First-principles data

Na2Ti3O7 [P21/m] was studied in BEEF-vdW (remark: without LO-TO splitting), where its highest phonon wavenumber at q = 0 (without LO–TO splitting) equals 867 cm⁻¹. stibnite (Sb2S3) was studied in r2SCAN0, where its ω_max(Γ) with LO-TO splitting equals 376 cm⁻¹. orthorhombic ZnSiN2 [Pna21] (on the r2SCAN structure) was studied in r2SCAN with spin-orbit coupling, where its calculated electronic band gap equals 3.9 eV. strontium hexaferrite (SrFe12O19) was studied in r2SCANh, where its ΔE_f equals -1.9 eV/atom. Measurements on NaSi3BO8 (P-1) find a volume of 11.33 Å³/atom (diffraction). reedmergnerite (NaSi3BO8) was studied in DFT (PBE), where its atomic volume equals 12 Å3/atom. CuH [P63mc] was studied in rev-vdW-DF2, where its calculated minimum direct energy gap equals 1.59 eV. Experiment gives LaB6 (Pm-3m) a = 4.157 Å (single crystal, possible B vacancies, X-ray diffraction). Within BEEF-vdW, LaB6 [Pm-3m] is found to have an a-axis lattice constant of 4.158 angstrom. When PtSn (P63/mmc) is measured, a = 4.1, c = 5.43 Å (NiAs type). NiAs-type PtSn [P63/mmc] was studied in PBE0, where its a-axis lattice constant equals 4.124 angstrom and its c-axis lattice parameter equals 5.472 angstrom. Measurements on CdIn2Te4 (I-4) find a = 6.205, c = 12.4 Å (thiogallate). Within DFT (PBE), defect chalcopyrite CdIn2Te4 is found to have an a-axis lattice constant of 6.409 angstrom and a c-axis lattice parameter of 12.699 angstrom. α-NiS was studied in rev-vdW-DF2, where its elastic stiffness constant C33 equals 217 GPa, its elastic stiffness constant C44 equals 9.1 GPa and its elastic stiffness constant C66 equals 19.1 GPa. As measured, KI (Fm-3m) has a band gap of 6.3 eV (rocksalt, 80 K, direct, Γ15(3/2)-Γ1 interband threshold, optical absorption). KI [Fm-3m] was studied in revPBE+D3, where its calculated electronic band gap equals 4.2 eV. Measurements on CoS2 (Pa-3) find a bulk modulus of 118.3 GPa (cattierite, single crystal, isothermal, linear P-V fit to 3.6 GPa, static compression). pyrite CoS2 was studied in vdW-DF-cx, where its B_0 equals 133 GPa.